Calculated properties

r²SCAN+rVV10 predicts that the (010) surface of Mg2CdBeS4 [Pmn21] has a surface energy of 0.57 J/m².

r2SCAN predicts that C$_{7}$K$_{2}$N$_{14}$Y$_{4}$ [C2/m] has a volume of 13.7 Å³ per atom.

r2SCAN gives PrSbTe [P4/nmm] a density of 7.04 g/cm³, an energy above competing phases of -90 meV/atom and a states at Fermi level of 0.23 per eV per atom.

r2SCAN predicts that AlO$_{4}$TiV [Imma] has a density of 4.40 g/cm³, an energy above competing phases of 16 meV/atom and a cohesive energy of 6.44 eV/atom.

r2SCAN predicts that Al$_{2}$Si$_{2}$Y [P$\bar{3}$m1] has a volume of 20.0 Å³ per atom. In the lab, Al2Si2Y (P-3m1) shows a volume of 20.06 Å³/atom (diffraction).

HSE06 predicts that F$_{8}$KTlZr [C2/c] has a calculated band gap of 5.39 eV.

r2SCAN gives LiMgO$_{16}$Sn$_{2}$Ta$_{3}$W(0 0 1) surface [P$\bar{4}$2$_{1}$m] a semilocal ionisation energy of 6.80 eV and a semilocal electron affinity of 3.43 eV.

r2SCAN gives Cr$_{4}$Ga$_{8}$Y [I4/mmm] a calculated band gap of 0.00 eV.

r2SCAN predicts that Ir3Sb2Te9 [Cmcm] has a density of 8.12 g/cm³, an energy above competing phases of 107 meV/atom, a cohesive energy of 3.54 eV/atom and a states at Fermi level of 0.29 per eV per atom.

r2SCAN predicts that spinel Cr$_{2}$MnO$_{4}$ has a formation energy of -2.35 eV per atom.

r²SCAN+rVV10 predicts that AgCsHfTe$_{3}$ [P2$_{1}$/m] has a density of 6.58 g/cm³, an energy above competing phases of -3 meV/atom and a cohesive energy of 3.95 eV/atom.

r²SCAN+rVV10 gives C$_{9}$La$_{4}$ [R3c] a formation energy of -0.30 eV per atom.

r²SCAN+rVV10 gives RaCu2TiS4 [P3121] a formation energy of -1.28 eV per atom.

r2SCAN predicts that CaSb2O4 [P42/mbc] has a shear modulus of 14 GPa and a Young's modulus of 38 GPa.

r²SCAN+rVV10 gives RbHTe2O6F2 [P1] a density of 4.20 g/cm³, an energy above competing phases of 33 meV/atom and a cohesive energy of 3.73 eV/atom.

r²SCAN+U predicts that Ac4Cu3WO12 [R-3c] has a largest atomic moment of 0.63 μB, a magnetisation of 0.00 T and a lead of parallel spins over the best other order of -126 meV per magnetic atom.

HSE06 predicts that Na21Sr2O(CN2)11(NH2) [P1] has a calculated band gap with spin-orbit coupling of 4.26 eV.

r2SCAN predicts that C$_{3}$GaHf$_{2}$Sc$_{2}$ [R$\bar{3}$m] has a formation energy of -0.86 eV per atom.

r2SCAN predicts that YO [Fm-3m] has a volume of 13.8 Å³ per atom.

vdW-DF3-opt2 predicts that ClH$_{2}$HgN [Pmma] has a magnetic moment of 0.00 μB per atom.

r2SCAN predicts that B$_{2}$PrPt$_{6}$ [P6/mmm] (remark: 4f moments left out) has a magnetic moment of 0.00 μB per atom.

r2SCAN predicts that O$_{12}$Pd$_{3}$SrTi$_{4}$(1 0 0) surface [Im$\bar{3}$] has a surface energy of 2.14 J/m².

HSE06 gives GeSi$_{4}$Th$_{2}$Y [Cmcm] a calculated band gap of 0.00 eV.

r2SCAN gives Al$_{2}$CeN$_{3}$ [Cmc2$_{1}$] (remark: the magnetic order is undecided) a largest atomic moment of 0.92 μB and a magnetisation of 0.00 T.

r2SCAN gives Au$_{2}$CMo$_{2}$O$_{2}$ [R$\bar{3}$m] a formation energy of -0.86 eV per atom.

r2SCAN gives VW$_{8}$ [I4/mmm] a shear modulus of 149 GPa and a Young's modulus of 385 GPa.

r2SCAN gives ScZrC2 [R-3m] a formation energy of -0.66 eV per atom.

HSE06 gives AlBe$_{2}$CuTe$_{4}$ [Pmn2$_{1}$] a calculated band gap of 2.22 eV.

HSE06+D3 gives BiCuRuS$_{4}$ [P2$_{1}$] a volume of 17.9 Å³ per atom.

a learned potential, on slabs that it relaxed and DFT didn't predicts that B$_{7}$N$_{11}$O$_{2}$S$_{4}$Sr$_{8}$ [C2] has a mean surface energy of the equilibrium shape, from slabs that a learned potential relaxed and DFT didn't of 0.72 J/m², a share of the equilibrium shape on its main form of face, from slabs that a learned potential relaxed and DFT didn't of 46 %, a flatness of the equilibrium shape, from slabs that a learned potential relaxed and DFT didn't of 1.35, an elongation of the equilibrium shape, from slabs that a learned potential relaxed and DFT didn't of 1.49 and a sphericity of the equilibrium shape, from slabs that a learned potential relaxed and DFT didn't of 0.80.

r2SCAN gives YRhSn [P-62m] a volume of 20.9 Å³ per atom.

r2SCAN gives Fe$_{8}$Mn$_{8}$Si$_{15}$ [P1] (spin-unpolarized) a formation energy of -0.13 eV per atom.